Within r2SCAN+SOC, neutral Ag on the Au site (AgAu) (next to 3 Ag, 4 Au and 5 Zn) in triclinic Au5Ag4Zn4 (P-1, #2) (26 atoms per supercell, pure elements as reference) (remark: doubtful: it includes the strain energy of another functional's geometry) is found to have a formation enthalpy of 0.26 eV.
Within PET-OMat-S (machine-learned potential), orthorhombic HfZr5AlAs2 (Amm2, #38) is found to have a transverse sound velocity vt of the polycrystalline aggregate of 2.639 km/s and a Debye temperature derived from elastic moduli of 321.9 K.
Neutral As on the Al site (AsAl) (next to 2 As and 2 Sb) in monoclinic InAl4As3Sb2 (Cm, #8) (30-atom host supercell) was studied in sX-LDA, where its calculated max. energy gap near EF equals 0.656 eV and its calculated electronic gap between occupied and empty levels equals 0.656 eV.
Within r2SCAN, a (11-20)-oriented surface of rhombohedral KCd2Zn2As3 (R-3m, #166) (film thickness 4.2 Å) is found to have a calculated band gap Eg of 1.71 eV.
Within LDA, tetragonal Sc8GeAs5 (I-4, #82) is found to have a density of states N(E) averaged over approximately EF ± 0.4 eV of 0.875 states/eV per atom.
Within r2SCAN, the neutral Pd self-interstitial (Pd_i) in rhombohedral Pd3S8 (R-3, #148) (33-atom host supercell) is found to have a max. displacement of host atoms of 0.059 angstrom.
A (1 1 0)-oriented surface of orthorhombic Pd2Bi (Cmc21, #36) (film thickness 10.1 Å) was studied in HSE03, where its density of states N(E) averaged over approximately EF ± 0.2 eV equals 0.455 states/eV per atom.
Experiment gives FePO4 (Pnma) an ordered moment of 4.15 μB (for Fe, at 2 K, by neutron diffraction, on a powder). triclinic FePO4 (P-1, #2) was studied in HSE12, where its calculated max. energy gap near EF equals 4.936 eV, its calculated electronic gap between occupied and empty levels equals 4.936 eV and its largest single-site spin moment (m_max) equals 4.151 μB.
Within HSE06, Y substituting for Ti (YTi) in L12 TiPt3 (site fraction 1/8) is found to have a density of states N(E) averaged over approximately EF ± 0.4 eV of 0.208 states/eV per atom.
A (101)-oriented slab of Mn2Co4Ga2C (thickness t ≈ 8 Å (ordered-cell indices)) was studied in r2SCAN, where its density of states N(E) averaged over approximately EF ± 0.2 eV equals 0.396 states/eV per atom, its spin polarisation in the vicinity of the Fermi level equals -4.82 % and its largest single-site spin moment (m_max) equals 3.518 μB.
Within r2SCAN, Ge substituting for In (GeIn) (site 2 of 2) in triclinic In4Ga2P3Sb3 (P1, #1) (site fraction 1/8) is found to have a cell length a of 6.073 angstrom, a lattice parameter b of 6.105 angstrom, a length of lattice vector c of 9.485 angstrom, a ⟨dNN⟩ (dopant site, 4-fold coordination) of 2.612 angstrom and a relative variation of the volume per atom of -0.661 %.
The neutral O vacancy (VO) (site 5 of 7) in triclinic Cd2P2O7 (P-1, #2) (44-atom host supercell) was studied in HSE06, where its calculated max. energy gap near EF equals 3.812 eV and its calculated electronic gap between occupied and empty levels equals 3.812 eV.
Within HISS, the neutral Mg vacancy (VMg) in tetragonal MgY2ScC (P4/mmm, #123) (40-atom host supercell) is found to have a density of states N(E) averaged over approximately EF ± 0.4 eV of 0.477 states/eV per atom.
I substituting for Te (ITe) in trigonal W4SSe6Te (P3m1, #156) (site fraction 1/4) was studied in r2SCAN+D3(BJ), where its cell length a equals 3.306 angstrom, its length of lattice vector c equals 26.26 angstrom, its ⟨dNN⟩ (dopant site, 3-fold coordination) equals 2.761 angstrom and its relative variation of the volume per atom equals -0.269 %.
Neutral I on the Ge site (IGe) in tetragonal Cs2GeI4 (I4/mmm, #139) (35-atom host supercell) was studied in r2SCAN, where its average outward relaxation of the first-neighbor shell around the defect equals 0.302 angstrom and its max. displacement of host atoms equals 0.309 angstrom.
La2Al2SiGeO10 (C2) was studied in OFR2, where its volume per atom equals 11.6 Å^3/atom.